Calculated properties

WPtGe (space group Pnma) was studied in r²SCAN, where its a-axis lattice constant equals 5.883 angstrom, its lattice parameter b equals 4.140 angstrom, its length of lattice vector c equals 7.490 angstrom, its calculated density equals 16.44 g/cm³ and its mean NN distance equals 2.467 angstrom.
In₅Sn₂ (space group C2/m) (+1% uniaxial strain along [100]) was studied in r²SCAN, where its a-axis lattice constant equals 11.04 angstrom, its lattice parameter b equals 4.768 angstrom, its length of lattice vector c equals 7.176 angstrom, its calculated density equals 7.182 g/cm³, its mean NN distance equals 3.270 angstrom and its minimum first-shell distance around Sn equals 3.231 angstrom.
Within GGA-PBEsol, Fe₂AlGe (space group Fmm2) (no spin) is found to have an a-axis lattice constant of 5.675 angstrom, a lattice parameter b of 11.35 angstrom, a length of lattice vector c of 11.32 angstrom, a calculated density of 7.702 g/cm³ and a mean NN distance of 2.426 angstrom.
Within r²SCAN, nine-layer rhombohedral BaRuO₃ (+0.75% uniaxial strain along [1-100]) is found to have an a-axis lattice constant of 5.782 angstrom, a length of lattice vector c of 21.55 angstrom, a calculated density of 6.895 g/cm³, a mean NN distance of 2.168 angstrom, a minimum first-shell distance around O of 1.973 angstrom and a longest O bond length in the first coordination shell of 2.009 angstrom. Experiment gives unstrained BaRuO3 (9R, R-3m) a = 5.75, c = 21.6 Å (ceramic).
Within r²SCAN, Hf₄Pt₃Au (space group Pm) is found to have an a-axis lattice constant of 5.462 angstrom, a lattice parameter b of 4.297 angstrom, a length of lattice vector c of 6.807 angstrom, a calculated density of 16.38 g/cm³, a mean NN distance of 2.752 angstrom and a conventional unit-cell parameter β of 108.3 degrees.
Within r²SCAN, NbW5Mo2 (space group I4/mmm) is found to have an a-axis lattice constant of 6.355 angstrom, a length of lattice vector c of 6.357 angstrom, a calculated density of 15.57 g/cm³ and a mean NN distance of 2.752 angstrom.
Within HSE06+D3, C₁₄H₈Fe₂N₆O₄S₄ (space group P1̄) (at 2 GPa) is found to have an a-axis lattice constant of 7.639 angstrom, a lattice parameter b of 8.154 angstrom, a length of lattice vector c of 8.466 angstrom, a calculated density of 2.122 g/cm³, a mean NN distance of 1.258 angstrom and a minimum first-shell distance around Fe of 1.739 angstrom. Experiment gives C14H8Fe2N6O4S4 (P-1) a = 7.395, b = 8.274, c = 9.153 Å (single crystal, 273 K, single-crystal X-ray diffraction, on the paper's own axes).
Zn₄Cu₃ (space group I4/mmm) (-3% uniaxial strain along [110]) was studied in r²SCAN, where its a-axis lattice constant equals 2.906 angstrom, its length of lattice vector c equals 20.98 angstrom, its calculated density equals 8.480 g/cm³, its mean NN distance equals 2.497 angstrom, its minimum first-shell distance around Cu equals 2.476 angstrom and its longest Cu bond length in the first coordination shell equals 3.074 angstrom.
Within r²SCAN, MgZrPt4Ga2 (space group Amm2) (+3% biaxial strain in the (001) plane) is found to have an a-axis lattice constant of 7.403 angstrom, a lattice parameter b of 3.514 angstrom, a length of lattice vector c of 10.36 angstrom, a calculated density of 12.76 g/cm³, a mean NN distance of 2.642 angstrom and a minimum first-shell distance around Zr of 2.878 angstrom.
Within r2SCAN+D3(BJ), C₁₂H₁₀N₂Te₂ (space group P1) is found to have an a-axis lattice constant of 5.257 angstrom, a lattice parameter b of 7.077 angstrom, a length of lattice vector c of 8.810 angstrom, a calculated density of 2.389 g/cm³, a mean NN distance of 1.250 angstrom and a minimum first-shell distance around C of 1.089 angstrom.
Within GGA-PBEsol, FeRh₄AuGa₂ (space group P4/mmm) (+3% biaxial strain in the (001) plane) is found to have an a-axis lattice constant of 4.178 angstrom, a length of lattice vector c of 6.362 angstrom, a calculated density of 12.02 g/cm³, a mean NN distance of 2.593 angstrom, a minimum first-shell distance around Au of 2.694 angstrom and a longest Au bond length in the first coordination shell of 2.954 angstrom.
Within HSE, AgCuIn₂S₄ (space group I4̄2m) is found to have an a-axis lattice constant of 5.664 angstrom, a length of lattice vector c of 11.44 angstrom, a calculated density of 4.792 g/cm³, a mean NN distance of 2.399 angstrom, a minimum first-shell distance around In of 2.482 angstrom and a longest In bond length in the first coordination shell of 2.482 angstrom.
Within r²SCAN, SrAuIn (space group Pnma) is found to have an a-axis lattice constant of 7.726 angstrom, a lattice parameter b of 4.810 angstrom, a length of lattice vector c of 8.494 angstrom, a calculated density of 8.404 g/cm³, a mean NN distance of 2.998 angstrom and a minimum first-shell distance around Sr of 3.232 angstrom.
Within r2SCAN+rVV10, Ta₄ReSe₁₀ (space group Cm) is found to have an a-axis lattice constant of 18.83 angstrom, a lattice parameter b of 3.415 angstrom, a length of lattice vector c of 10.20 angstrom, a calculated density of 8.675 g/cm³, a mean NN distance of 2.558 angstrom and a conventional unit-cell parameter β of 97.23 degrees.
Fe₃Co₃Pd₄ (space group P3m1) was studied in r²SCAN, where its a-axis lattice constant equals 2.672 angstrom, its length of lattice vector c equals 21.14 angstrom, its calculated density equals 9.781 g/cm³ and its mean NN distance equals 2.541 angstrom.
Within GGA-PBEsol, CsVCl3 (space group P63/mmc) is found to have an a-axis lattice constant of 7.172 angstrom, a length of lattice vector c of 5.762 angstrom, a calculated density of 3.755 g/cm³ and a mean NN distance of 2.653 angstrom. In experiments on it, a = 7.228, c = 6.03 Å (diffraction).
Within r2SCAN+D3(BJ), C₆H₄ClNO (space group P2₁) is found to have an a-axis lattice constant of 7.208 angstrom, a lattice parameter b of 3.736 angstrom, a length of lattice vector c of 11.40 angstrom, a calculated density of 1.571 g/cm³, a mean NN distance of 1.200 angstrom and a conventional unit-cell parameter β of 102.9 degrees.
C₆H₈Al₂O₄ (space group P1̄) (at 3 GPa) was studied in rVV10, where its a-axis lattice constant equals 4.944 angstrom, its lattice parameter b equals 4.892 angstrom, its length of lattice vector c equals 7.489 angstrom, its calculated density equals 1.879 g/cm³, its mean NN distance equals 1.156 angstrom and its minimum first-shell distance around Al equals 1.749 angstrom.
Within HSE, GaAl₇P₂As₆ (space group Pm) (-2% biaxial strain in the (100) plane) is found to have an a-axis lattice constant of 6.971 angstrom, a lattice parameter b of 3.897 angstrom, a length of lattice vector c of 12.92 angstrom, a calculated density of 3.690 g/cm³, a mean NN distance of 2.396 angstrom and a minimum first-shell distance around Ga of 2.384 angstrom.
Within r2SCAN+D3(BJ), C₈H₅ClN₄ (space group P1̄) (at 3 GPa) is found to have an a-axis lattice constant of 3.435 angstrom, a lattice parameter b of 9.452 angstrom, a length of lattice vector c of 10.88 angstrom, a calculated density of 1.908 g/cm³, a mean NN distance of 1.215 angstrom and a minimum first-shell distance around N of 1.319 angstrom. As measured, C8H5ClN4 (P-1) has a = 3.755, b = 10.098, c = 11.314 Å (187 K, X-ray diffraction, on the paper's own axes).
Within HSE, Li₂CdSTe (space group P3m1) (+4.5% biaxial strain in the (0001) plane) is found to have an a-axis lattice constant of 4.496 angstrom, a length of lattice vector c of 6.753 angstrom, a calculated density of 4.017 g/cm³, a mean NN distance of 2.666 angstrom, a minimum first-shell distance around Cd of 2.519 angstrom and a longest Cd bond length in the first coordination shell of 2.840 angstrom.
Within r²SCAN, Cu3Au-type ZrIr₃ (at 2 GPa) is found to have an a-axis lattice constant of 3.946 angstrom, a calculated density of 18.05 g/cm³, a mean NN distance of 2.790 angstrom and an average Zr-site bond length (12 nearest neighbors) of 2.790 angstrom. In experiments on ZrIr3 (Cu3Au type, Pm-3m) at ambient pressure, a = 3.943 Å.
LaMn₂Si₂C (space group P4/mmm) (no spin) was studied in GGA-PBEsol, where its a-axis lattice constant equals 3.903 angstrom, its length of lattice vector c equals 5.355 angstrom, its calculated density equals 6.452 g/cm³ and its mean NN distance equals 2.221 angstrom.
FeNiAs (space group P6̄2m) (spins parallel) was studied in GGA-PBEsol, where its a-axis lattice constant equals 5.956 angstrom, its length of lattice vector c equals 3.492 angstrom, its calculated density equals 8.800 g/cm³ and its mean NN distance equals 2.313 angstrom.